compound, symmetry, system, experiment, functional, remark, result
AgCu5 (1 0 0), "Cmmm, no. 65", thickness t = 10.9 Å, -, DFT-LDA, -, work function 4.9 eV
SrScSb, "P4/nmm, no. 129", -, -, PET-OMat-S (machine-learned potential), -, lowest optical phonon at the zone centre (negative if imaginary) 69.05 cm⁻¹
Bi2Sb2S3Te3, -, "neutral vacant S site (next to 1 Bi and 2 Sb) in a sheet, 20-atom host supercell, chemical potentials taken from the elemental phases", -, GGA-PBEsol, -, formation energy 1.2 eV
Mg2ZnSn5O8, "Pmm2, no. 25", "Li atom occupying a Mg lattice site (site 2 of 2), sublattice concentration 1/4", -, rVV10, -, substitution energy 1.3 eV
Pd3Ag, Pm-3m, "(311) surface, 10.6 Å film", -, GGA-PBEsol, -, surface energy 1.8 J/m²
1T-platinum disulfide, -, -, "a = 3.543, c = 5.039 Å (Cd(OH)2 type, 293 K, X-ray powder diffraction)", rev-vdW-DF2, -, lattice constant a 3.579 Å
Sr2Zn6Ga3 (10-10), "P-62m, no. 189", thickness t = 13.3 Å, -, HSE, -, work function 3.2 eV
La8Ir3Te4Se, "R-3m, no. 166", "neutral vacant Ir site, 32-site supercell", -, r²SCAN, -, density of states within about 0.4 eV of the Fermi level 0.741 states/eV per atom
Hf3AlN2, "P6_3/mmc, no. 194", "Ge atom occupying an Al lattice site, sublattice concentration 1/8", -, HSE, -, substitution energy -0.2 eV
CsMg2Cd2As3, "Pmmm, no. 47", "Zn atom occupying a Cd lattice site, sublattice concentration 1/8", -, HSE, -, calculated widest gap near the Fermi level 1.357 eV; calculated gap between filled and empty levels 1.357 eV
Co2Al2Si, P-3m1, "Pb substituting for Al, 1 in 12", -, HSE, -, density of states within about 0.4 eV of the Fermi level 0.406 states/eV per atom
Ni3Sn, "Pmmn, no. 59", -, Ni3Sn (Fm-3m): volume 13.37 Å³/atom (diffraction), GGA-PBEsol, -, volume 12 Å³ per atom
Ca3RuFe2O9, P-3m1, -, -, r2SCAN+rVV10, -, density of states within about 0.4 eV of the Fermi level 0.178 states/eV per atom; spin polarisation near the Fermi level -26.96 %; largest spin moment on one atom 3.210 μB
silver(I) arsenate (Ag3AsO4), "P-43n, no. 218", "W atom occupying an As lattice site, sublattice concentration 1/4", -, GGA-PBEsol, -, substitution energy -2.6 eV
CrAu6In, "P4/mmm, no. 123", -, -, AM05, not the ground state, density of states within about 0.4 eV of the Fermi level 0.433 states/eV per atom; spin polarisation near the Fermi level 7.25 %; largest spin moment on one atom 3.701 μB
La2Pd6Al, "R-3m, no. 166", -, -, PET-OMat-S (machine-learned potential), -, lowest optical phonon at the zone centre (negative if imaginary) 57.50 cm⁻¹
Y2Rh2Au (1 0 0), "P4/mbm, no. 127", thickness t = 10.7 Å, -, HSE, -, density of states within about 0.2 eV of the Fermi level 0.333 states/eV per atom
YNbAsO, P4/nmm, -, -, SevenNet-0 (machine-learned potential), -, shear modulus (Hill average) 25.51 GPa; Young's modulus (Hill average) 64.08 GPa; elastic constant C11 107.8 GPa; elastic constant C12 45.81 GPa; elastic constant C13 18.68 GPa; elastic constant C33 51.20 GPa
Zr2CoGe (0 0 1), "P2_1/m, no. 11", thickness t = 13.7 Å, -, HSE, -, work function 2.9 eV
Ba3AgSb2O9, P-3m1, "neutral Ag-on-Sb antisite, 45-atom cell", -, HSE, "doubtful: a missing or small moment may come from starting with too little spin, or none", density of states within about 0.4 eV of the Fermi level 0.119 states/eV per atom
Hf2NbSnS8, "P2/m, no. 10", "2D sheet, thickness 1 layer", -, r2SCAN+D3(BJ), -, density of states within about 0.2 eV of the Fermi level 0.263 states/eV per atom
V3B4, "C2/m, no. 12", -, V3B4 (Immm): volume 8.52 Å³/atom (diffraction), SevenNet-0 (machine-learned potential), -, volume 9 Å³ per atom
HfCo6Ge4Si2, "P312, no. 149", "Pb atom occupying a Ge lattice site (site 1 of 3), sublattice concentration 1/12", -, HSE, "doubtful: the cells may differ in a second way, such as a distortion that only some of them made, so their differences needn't come from the stated change", density of states within about 0.4 eV of the Fermi level 0.305 states/eV per atom
ZrAsS, "Immm, no. 71", -, -, PET-MAD-S 1.6 (machine-learned potential), -, bulk modulus 95 GPa
silver selenide (Ag2Se), "Pnma, no. 62", "(0 1 0)-oriented surface, thickness t = 7.2 Å", bulk Ag2Se (P212121): band gap 0.2 eV (polycrystal), HISS+SOC, -, calculated smallest direct gap 1.467 eV
scheelite-type yttrium orthovanadate, "I4_1/a, no. 88", "Ge atom occupying a vanadium lattice site, 12.5% Ge doping", undoped YVO4 (I41/amd): band gap 3.8 eV, HISS, -, calculated widest gap near the Fermi level 4.421 eV; calculated gap between filled and empty levels 0.369 eV; net spin moment of the cell 1 μB; largest spin moment on one atom 0.208 μB
KRhSe2, "R3m, no. 160", -, -, SevenNet-l3i5 (machine-learned potential), -, elastic constant C44 19.94 GPa; Poisson's ratio (Hill average) 0.310
HfPd2Au6, "C2/m, no. 12", -, -, r²SCAN, -, shortest distance between two atoms 2.820 Å
LaPdGa5, P4/mmm, "Ce substituting for La, 1 in 4", -, r²SCAN, -, substitution energy -0.1 eV
W3Mo8, C2/m, -, -, DFT-LDA, -, density of states within about 0.4 eV of the Fermi level 0.619 states/eV per atom
Mg5In6Al, "Immm, no. 71", -, -, GGA-PBEsol, -, density of states within about 0.4 eV of the Fermi level 0.402 states/eV per atom
Hf3Ti2N5 (1 1 0), "I4/mmm, no. 139", thickness t = 8.8 Å, -, r²SCAN, -, work function 2.1 eV